Computed values

At the DFT-PBEsol level, orthorhombic AlSi$_{2}$Se$_{6}$ (C222) shows a density of 3.177 g/cc, an average nearest-neighbor distance of 2.295 Å, a unit-cell edge length a of 6.746 Å, a unit-cell parameter b of 11.23 Å, a unit-cell edge length c of 7.689 Å and an average Se-site bond length (2 nearest neighbors) of 2.327 Å.
At the MACE-MPA-0 (machine-learned potential) level, InAlAsSb (R3m) shows a formation enthalpy of -0.2 eV per atom.
At the DFT-PBEsol level, cubic MnFe (Pm$\bar{3}$m) (ε_[111] = -1.5%, uniaxial) shows an atomic volume of 11 Å³/atom.
At the EAM (force field) level, cubic Ti$_{3}$Ag (Pm$\bar{3}$m) (-1% (001) biaxial strain) shows an atomic volume of 18 Å³/atom. In experiments on unstrained Ti3Ag (P4/mmm), the volume is 17.31 Å³/atom (diffraction).
According to PBE+D3, Cs2Au2Br5F (Fmm2) has a formation enthalpy of -1.3 eV per atom.
At the DFT-PBEsol level, hexagonal NbMoCu$_{6}$ (P$\bar{6}$m2) shows a computed E$_{gap}$ of 0.0 eV.
At the GLLB-SC level, zinc-blende AlAs (F$\bar{4}$3m) (-1% (111) biaxial strain) shows a computed minimum direct band gap of 3.155 eV. In experiments on unstrained AlAs (cubic, F-43m), the smallest direct gap is 2.95 eV.
At the CHGNet 0.3.0 (machine-learned potential) level, tetragonal Li$_{2}$SrSnS$_{4}$ (I$\bar{4}$2m) (ε_[100] = +1.2%, uniaxial) shows a strain energy of 0.338 meV per atom and a stress along the uniaxial loading direction (positive for tension) of 0.385 GPa.
According to DFT-HSE06, tetragonal WS$_{3}$ (P4/ncc) has a computed E$_{gap}$ of 1.4 eV.
At the PET-OMAD-S (machine-learned potential) level, trigonal GeHfCSn (P3m1) shows a bulk modulus B of 99 GPa.
According to SevenNet-0 (machine-learned potential), Ga6P3AsSb2 (Pm) has a formation enthalpy of -0.3 eV per atom.
At the HSE06@PBE level, tetragonal SnGeO$_{2}$ (P4/nmm) shows a computed E$_{gap}$ of 1.5 eV.
According to SevenNet-l3i5 (machine-learned potential), AuCu3-type YSn$_{3}$ (Pm$\bar{3}$m) has a lowest q = 0 optical phonon frequency ν$_{opt}$ (minus sign if imaginary) of 39.84 cm-1.
According to PET-OMat-S (machine-learned potential), orthorhombic Ti$_{2}$VMoN$_{2}$ (Imm2) (ε_[010] = -1%, uniaxial) has an atomic volume of 12 Å³/atom.
According to PET-OMat-S (machine-learned potential), orthorhombic MnVO$_{4}$ (Cmmm) has an atomic volume of 10 Å³/atom.
According to DFT-PBE, Si (Ia-3) (+3% biaxial strain in the (001) plane) has a strain energy of 18.43 meV per atom and an average in-plane stress (tensile positive) of 5.248 GPa.
At the DFT-PBEsol level, tetragonal YInF$_{6}$ (P4/mmm) (-1.5% (110) biaxial strain) shows an electron effective mass of 0.57 m_0.
According to DFT-PBE, monoclinic HfZr$_{2}$O$_{6}$ (C2) has a minimum first-shell distance around O of 1.960 Å and a distance from O to its farthest first-shell neighbor of 1.964 Å.
At the WC level, monoclinic Ag (C2/m) (+1.2% (001) biaxial strain) shows a density of states within about 0.2 eV of the Fermi energy of 0.276 states/eV per atom and a mean magnitude of the group velocity on the Fermi surface of 13.83 10⁵ m/s.
According to PBE+D3(BJ), hexagonal InGaSe$_{2}$ (P6$_{3}$mc) has a lowest q = 0 optical phonon frequency ν$_{opt}$ (minus sign if imaginary) of 18.88 cm-1.
At the DFT-PBE level, orthorhombic Co$_{3}$Ag$_{2}$B$_{2}$ (Pbam) shows an atomic volume of 11 Å³/atom.
According to PET-OMat-S (machine-learned potential), orthorhombic CoB (Cmcm) (ε_[100] = -1.2%, uniaxial) has an atomic volume of 8 Å³/atom. In the lab, unstrained CoB (Pnma) shows a volume of 7.86 Å³/atom (diffraction).
At the r2SCAN+SOC level, tetragonal Hf$_{3}$TiC$_{4}$ (P4/mmm) shows a density of states within about 0.2 eV of the Fermi energy of 0.122 states/eV per atom.
At the DFT-PBEsol level, orthorhombic CoNiGeSi (Pmmm) shows a density of states within about 0.2 eV of the Fermi energy of 0.583 states/eV per atom and a mean magnitude of the group velocity on the Fermi surface of 4.599 10⁵ m/s.
According to DFT-PBEsol, a free-standing 2D crystal of SnBiSbTe$_{4}$ has a CBM depth below vacuum of 4.3 eV.
At the DFT (LDA) level, trigonal ScGe$_{2}$SbS$_{5}$ (P3m1) (remark: doubtful) shows an electron effective mass of 0.74 m_0.
At the PET-OMAD-S (machine-learned potential) level, rhombohedral InAlN$_{2}$ (R3m) (ε_[0001] = +0.8%, uniaxial) shows an atomic volume of 13 Å³/atom.
According to DFT-PBEsol, trigonal Si$_{2}$GeSn (P3m1) ((10$\bar{1}$0) biaxial strain, ε$_{∥}$ = +2.4%, ε$_{⊥}$ = 0) has a computed E$_{gap}$ of 0.0 eV.
According to DFT-HSE06, cubic perovskite BaTiO$_{3}$ has a computed E$_{gap}$ of 3.2 eV. In experiments on it, the band gap is 3.41 eV (thermal gap from high-temperature equilibrium conductivity (above 600 C), conductivity minimum vs PO2).
According to PBE+U, rhombohedral LaNi$_{3}$B$_{4}$O$_{12}$ (R32) has an atomic volume of 11 Å³/atom.
According to DFT (LDA), tetragonal W$_{5}$Co$_{3}$Pt$_{2}$ (P4/mmm) has an atomic volume of 13 Å³/atom.
According to PET-OMat-S (machine-learned potential), orthorhombic HfTiSi$_{4}$ (Amm2) (+1.5% (001) biaxial strain) has an atomic volume of 16 Å³/atom.